Calculated properties

Ba2PbTiO6 [#25], under uniaxial strain of -1.2% in the [100] direction
functional: DFT-r2SCAN
distance from lead to the furthest atom in its first coordination sphere: 2.205 Å
mean transverse strain ε_trans: 0.330 %

VTi3Si8 [#38], constrained to the HfTi3Si8 lattice
functional: DFT-r2SCAN
density of states within about 0.4 eV of the Fermi energy: 0.391 states/eV per atom

Sm2CrAlO6 [#123], pressurized to 4.5 GPa
functional: DFT-PBE
net magnetization: 1.08 μB/atom

Ni2Pd [#187]
functional: SevenNet-l3i5 (machine-learned potential)
atomic volume: 12.5 Å³ per atom

YInGa2O6 [P-3m1]
functional: MACE-MPA-0 (machine-learned potential)
Voigt–Reuss–Hill shear modulus: 69.24 GPa
E_Hill: 181.8 GPa
single-crystal elastic constant C11: 233.6 GPa
single-crystal elastic constant C12: 120.1 GPa
single-crystal elastic constant C13: 127.8 GPa
single-crystal elastic constant C33: 235.4 GPa

Ni5Ge3 [#15]
functional: DFT-PBEsol
lattice constant a: 10.70 Å
b: 6.658 Å
c-axis lattice parameter: 6.288 Å
density: 8.838 g/cc
mean distance to the closest neighbouring atom: 2.361 Å
lattice parameter β (conventional cell): 120.9 deg

Mo3SnS5Se3 [P3m1]
functional: PET-OMAD-S+D3(BJ) (machine-learned potential)
E_f: -0.70 eV/atom

Zn3Al2S6 [#146]
functional: DFT-PBE
direction-averaged hole mass mh (harmonic mean): 1.224 mₑ

ordered NbMoS2.5Se1.5, atomically thin sheet
functional: DFT-PBE
density of states within about 0.2 eV of the Fermi energy: 0.553 states/eV per atom

ordered Hf0.5Ti0.5Si [#65]
functional: WC
remark: doubtful
density of states within about 0.2 eV of the Fermi energy: 0.464 states/eV per atom

ordered Cd0.5Zn0.5S [#156], biaxially strained by +0.5% in the (0001) plane
functional: DFT-PBEsol
lattice constant a: 3.957 Å
c-axis lattice parameter: 13.01 Å
density: 4.553 g/cc
mean distance to the closest neighbouring atom: 2.392 Å
minimum first-shell coordination distance d_min of S: 2.316 Å
distance from sulfur to the furthest atom in its first coordination sphere: 2.516 Å

3C-SiC [#216]
functional: DFT-PBE
longitudinal sound velocity vl (polycrystalline): 12.06 km/s
isotropic aggregate VS: 7.663 km/s
θD from the mean sound velocity: 1146 K
expt.: longitudinal speed of sound 11.2 km/s (cubic), Debye temperature 1200 K (3C); SiC (phase not stated): transverse speed of sound 7.54 km/s (ceramic, armour-grade tile, density 3.152 g/cm3, ultrasonic)

K8SeO3 [#221]
functional: WC
me*: 0.36 mₑ

HfSn2GeO8 [#47]
functional: DFT-PBEsol
bulk modulus B: 205 GPa

zinc-blende GaBi [#216], pressurized to 2 GPa
functional: rSCAN
density of states within about 0.2 eV of the Fermi energy: 0.054 states/eV per atom

S [#148]
functional: HSE06@PBE
calculated lowest direct bandgap: 3.033 eV

Cr2MnP3 [#164]
functional: DFT-PBEsol
remark: doubtful
E_f: -0.59 eV/atom

Ti3VO8 [#12], biaxially strained by -0.75% in the (100) plane
functional: PW91+U
net magnetization: 0.08 μB/atom

TlAl2CAs [#99]
functional: DFT-PBEsol
remark: doubtful
density of states within about 0.2 eV of the Fermi energy: 0.098 states/eV per atom

In5GaSe6, atomically thin sheet
functional: DFT-r2SCAN
remark: doubtful
direction-averaged hole mass mh (harmonic mean): 3.619 mₑ

V [#229]
functional: rev-vdW-DF2
atomic volume: 13.2 Å³ per atom
expt.: volume 13.83 Å³/atom (diffraction)

Pt3Ga2Sb2 [#12]
functional: PET-OMat-S (machine-learned potential)
lowest optical phonon frequency at Γ (imaginary shown as negative): 42.49 1/cm

ordered GaTe0.25Se0.25S0.5 [#156], biaxially strained by -2% in the (0001) plane
functional: DFT (LDA)
atomic volume: 23.0 Å³ per atom

BiVO3 [#160]
functional: MACE-MPA-0 (machine-learned potential)
remark: without LO-TO splitting
highest-frequency Γ mode without LO–TO splitting: 538 1/cm